Computed values

HfTaN2 (P-6m2, no. 187) by rVV10 (remark: doubtful) -> mean Fermi velocity 4.773 10⁵ m/s
orthorhombic TiNiSi (Pnma), +3% biaxial strain in the (001) plane by PBEsol -> density of states within about 0.4 eV of the Fermi level 0.605 states/eV per atom, energy relative to the unstrained cell 22.34 meV/atom, mean in-plane stress, positive in tension 9.079 GPa
K2PbTiO4 (I-4m2) by MACE-MPA-0 (machine-learned potential) (remark: without LO-TO splitting) -> top optical phonon 616 cm⁻¹
Ti2Si3C5 (P3m1), +1% uniaxial strain along [0001], other dimensions held by PBEsol (remark: without LO-TO splitting) -> top optical phonon 836 cm⁻¹
In2AuSb3 (Imm2, no. 44) by PBEsol -> energy of formation 0.1 eV per atom
SnSi4C2Ge3 (Cm, no. 8), under biaxial strain of +2% in the (001) plane, other dimensions fixed by r2SCAN -> mean distance to the nearest neighbour 2.105 Å, shortest distance from Si to its first shell of neighbours 1.909 Å, longest distance from Si to its first shell of neighbours 2.123 Å
Sn3Si5 (P-43m, no. 215) by LDA -> hole mass (harmonic mean over directions) 0.166 m_e, shear modulus (Hill average) 43.94 GPa, Young's modulus (Hill average) 109.3 GPa, elastic constant C11 113.6 GPa, elastic constant C12 49.58 GPa
Nb2TiC (P63/mmc, no. 194) by PET-OMat-S (machine-learned potential) -> energy of formation -0.3 eV per atom
Ag3Zn3CdSn (Pmm2, no. 25), under biaxial strain of +1.6% in the (100) plane, other dimensions fixed by PBEsol -> mean distance to the nearest neighbour 2.758 Å, shortest distance from Sn to its first shell of neighbours 3.051 Å, longest distance from Sn to its first shell of neighbours 3.401 Å
InScN2 (P4/mmm) by SCAN -> mean electron mass 0.13 electron masses
Mg2SnTiO6 (Pmm2, no. 25) by PBEsol (remark: without LO-TO splitting) -> top optical phonon 816 cm⁻¹
PbZrO3 (Amm2), +1% biaxial strain in the (001) plane by MACE-MPA-0 (machine-learned potential) -> volume 15 Å³ per atom [measured: unstrained PbZrO3 (Amm2): volume = 14.36 Å³/atom (diffraction)]